Formula	Space group	Functional	Remark	Result	observed
PbMgSeTe	P63mc, #186	PET-OMat-S (machine-learned potential)	-	shear modulus (Hill average) 8.09 GPa; Young's modulus (Hill average) 22.08 GPa; elastic constant C11 47.13 GPa; elastic constant C12 26.00 GPa; elastic constant C13 13.70 GPa; elastic constant C33 46.44 GPa	-
cesium manganese tribromide (CsMnBr3)	P63/mmc, #194	DFT (LDA)	not the ground state	volume 29.6 Å³ per atom	volume = 32.76 Å³/atom (diffraction)
LiAuSe	Cmcm, #63	M05	-	calculated band gap 2.61 eV	-
MnCoNi2	P4/mmm	DFT-PBEsol	-	density of states within about 0.4 eV of the Fermi level 1.380 states/eV per atom; spin polarisation near the Fermi level 19.04 %; largest spin moment on one atom 2.618 μB; magnetocrystalline anisotropy (positive for an easy axis) 0.024 meV/atom; magnetocrystalline anisotropy per volume (positive for an easy axis) 0.359 MJ/m³; orbital moment of the most magnetic element 0.028 μB	-